DFT results

- full-Heusler TiRu2Ge: DFT-PBE a 6.082 Å [experimental value: a = 6.034 Å (polycrystal, 300 K, powder X-ray diffraction)]
- InTi2C MAX phase: DFT (LDA) (remark: the same as without the splitting, since it is a metal in LDA) highest Γ-point phonon frequency including LO-TO splitting 665 cm-1
- chalcopyrite InCuS2 (I-42d): HSE06+D3 enthalpy of formation -0.62 eV atom⁻¹ [experimental value: formation enthalpy -221.7 kJ/mol]
- V4Ba3O13 (C2/c): revPBE (remark: it relaxed far from the starting structure) calculated energy band gap 2.92 eV
- gurimite (V2Ba3O8): DFT-PBEsol (remark: the highest of several in any direction) ω_LO(Γ) 922 cm-1
- LiClO4 (Pnma): DFT-PBE enthalpy of formation -0.54 eV atom⁻¹ [experimental value: formation enthalpy -381 kJ/mol, or -0.6581 eV/atom (298.15 K)]
- B1 RbF: DFT (LDA) orientation-averaged shear modulus G 16.6 GPa, polycrystalline Young's modulus E 43.5 GPa, polycrystalline Poisson's ratio ν 0.311, C11 82.7 GPa, C12 16.2 GPa, C13 16.2 GPa [experimental value: shear modulus 12.7 GPa, Young's modulus 33.35 GPa (NaCl structure, polycrystal, 298 K, Voigt-Reuss-Hill average of single-crystal constants, from single-crystal elastic constants), Poisson's ratio 0.299 (rock salt, 295 K, Hill average of single-crystal constants, ultrasonic pulse), C11 55.25 GPa (300 K), C12 14.49 GPa (NaCl type, single crystal, 300 K)]
- beta-PbO2 (P42/mnm): PBE+D3 volume 14.5 A^3/atom [experimental value: volume 13.88 Å³/atom (diffraction)]
- naquite (FeSi): HSEsol compression modulus 173 GPa [experimental value: bulk modulus 160 GPa (B20, powder, neutron diffraction)]
- rutile ZnF2 (P42/mnm): DFT-PBE (remark: without LO-TO splitting) highest phonon wavenumber at q = 0 (without LO–TO splitting) 480 cm-1 [experimental value: highest zone-centre phonon 522 cm⁻¹ (polarized Raman scattering at room temperature)]
- K2Sn2S5 (C2/c): DFT-PBE a 11.261 Å, b-axis lattice constant 8.012 Å, cell length c 11.719 Å, unit cell parameter beta 108.10 degrees
- cattierite (CoS2): DFT-PBEsol a 5.398 Å [experimental value: a = 5.52 Å (cattierite, natural mineral, minor Ni and Fe)]